Calculated properties

- Co3Fe2Ni2Pt (#25): r2SCAN+rVV10 heat of formation -0.1 eV/atom
- GaNi3 (#139): PBEsol+DMFT largest long-lived d-shell local moment in the paramagnetic state 0.210 μ_B, largest instantaneous d-electron local moment 1.018 μ_B, quasiparticle mass enhancement factor m*/mb 1.681
- LaNSi2Zn2 (#123): DFT (PBEsol) crystal density 5.851 g/cm3, average nearest-neighbor distance 2.284 Å, cell parameter a 4.357 Å, length of lattice vector c 5.081 Å, mean bond length between the Zn site and its 2 nearest neighbours 2.178 Å
- AgCd2MgTe4 (#40): r2SCAN meta-GGA heat of formation -0.5 eV/atom
- B2O6SrTl (#148): DFT (PBEsol) density of states within about 0.2 eV of the Fermi energy 0.483 states/eV per atom
- Al2AuCuSe4 (#82), at a pressure of 2 GPa: DFT-LDA calculated band gap 0.6 eV
- Mo3Ru2 (#166): DFT-LDA calculated band gap 0.0 eV
- CaCuGe2Zn (#119): HSE06 hybrid DFT heat of formation -0.4 eV/atom
- α-carbon monoxide: rev-vdW-DF2 onset energy of strong light absorption (abs. coeff. 10/μm) 5.794 eV, reflectance (589 nm) 3.337 %, index of refraction n for 589 nm light 1.447, imaginary part of the refractive index at 589 nm 0.000, index of refraction n for 193 nm light 1.593, imaginary part of the refractive index at 193 nm 0.325; vs observed: CO (P213): refractive index = 1.3 (film, at 632.8 nm, 20 K, laser interferometry)
- In3Pt7 (#12), -0.8% strain applied along the [010] axis: r2SCAN meta-GGA density of states within about 0.2 eV of the Fermi energy 0.512 states/eV per atom, elastic strain energy 0.360 meV per atom, uniaxial stress (tension positive) -0.913 GPa
- IrRh3 (#221): SOGGA density of states within about 0.2 eV of the Fermi energy 1.201 states/eV per atom, mean Fermi speed 4.989 10⁵ m/s, Voigt–Reuss–Hill shear modulus 200.8 GPa, polycrystalline Young's modulus (Hill) 501.8 GPa, c11 535.3 GPa, c12 232.6 GPa
- Ge2SSe3Sn2 (#139), at a pressure of 4 GPa: MACE-MPA-0 (machine-learned potential) mean atomic volume 23 Å3/atom